According to r²SCAN+rVV10, Ba3P3O10Cl (Pca2_1) has a crystal cohesive energy of 5.77 eV atom⁻¹. According to r²SCAN+rVV10, Fe2CoGa (F-43m) has a ΔH_f of -0.1 eV atom⁻¹. At the DFT-r2SCAN level, Bi2Fe4O9 (Pbam) shows a ΔH_f of -1.6 eV atom⁻¹. According to r²SCAN+D3, cubic TaN has a unit-cell parameter a of 4.382 Å. When it is measured, a = 4.344 Å (NaCl type). According to MS2, CuP2 (P2_1/c) has a ΔH_f of -0.1 eV atom⁻¹. When it is measured, the formation enthalpy is -121 kJ/mol (298.15 K). At the vdW-DF-cx level, CeTe3 (Cmcm) shows a longitudinal sound speed c_l of 3.28 km s⁻¹, a transverse acoustic velocity of 1.85 km s⁻¹ and a T_Debye of 192 K. According to PBE+D3, trippkeite (CuAs2O4) (remark: in its own antiferromagnetic order) has a net spin moment of 0.0 μB per atom. In the lab, CuAs2O4 (P42/mbc) shows a net moment of 0.15 μB/atom (at 1.85 K, by SQUID magnetometry, on randomly oriented crystals). At the DFT-r2SCAN level, matlockite-type PbBrF shows a B_0 of 38 GPa. At the r²SCAN0 level, portlandite CaO2H2 shows an elastic stiffness c33 of 41.8 GPa, an elastic stiffness c44 of 11.8 GPa and an elastic stiffness c66 of 38.1 GPa. As measured, it has a C33 of 33.6 GPa (portlandite, single crystal, Brillouin spectroscopy), a C44 of 12 GPa (single crystal, Brillouin scattering) and a C66 of 31.55 GPa (portlandite). According to vdW-DF2, chalcopyrite GaCuS2 has an isotropic modulus of rigidity of 30.7 GPa, a polycrystalline elastic modulus E of 78.5 GPa, an aggregate Poisson's ratio of 0.279, an elastic stiffness c11 of 84.3 GPa, an elastic stiffness c12 of 45.7 GPa and an elastic stiffness c13 of 46.6 GPa. At the revTPSS level, AlCl3 (C2/m) (remark: it relaxed far from the starting structure) shows a ΔH_f of -1.6 eV atom⁻¹. In experiments on AlCl3 (C2/m), the formation enthalpy is -704.2 kJ/mol (298.15 K). According to DFT-HSE06, zinc-blende CdTe (remark: of the electrons alone, at long wavelengths) has a refractive index of 2.66 and a refractive index anisotropy (Δn) of 0.000. Measurements on CdTe (F-43m) find a refractive index of 2.6724 (at 10000 nm, 300 K). According to PBEsol, Reuss's bound at 300 K, on the crystal relaxed again in that, tetragonal Be12Ti has a B_0 of 121 GPa. As measured, it has a bulk modulus of 136 GPa (ceramic, ultrasonic velocity). At the vdW-DF3-opt2 level, CsLaP4O12 (P21) shows a unit-cell parameter a of 7.241 Å, a unit-cell edge length b of 9.319 Å, a lattice constant c of 8.838 Å and an angle β between lattice vectors a and c of 99.37 deg. At the LAK level, RbCu2VS4 (Ama2) shows a calculated E_g (direct) of 1.44 eV. Experimentally, it has a band gap of 1.45 eV (optical measurement). According to PBEsol-1/2, Ga5Y3O12 garnet (on the r2SCAN structure) has a calculated bandgap energy of 5.8 eV. Experimentally, Ga5Y3O12 (Ia-3d) has a band gap of 6.6 eV (garnet, 298 K).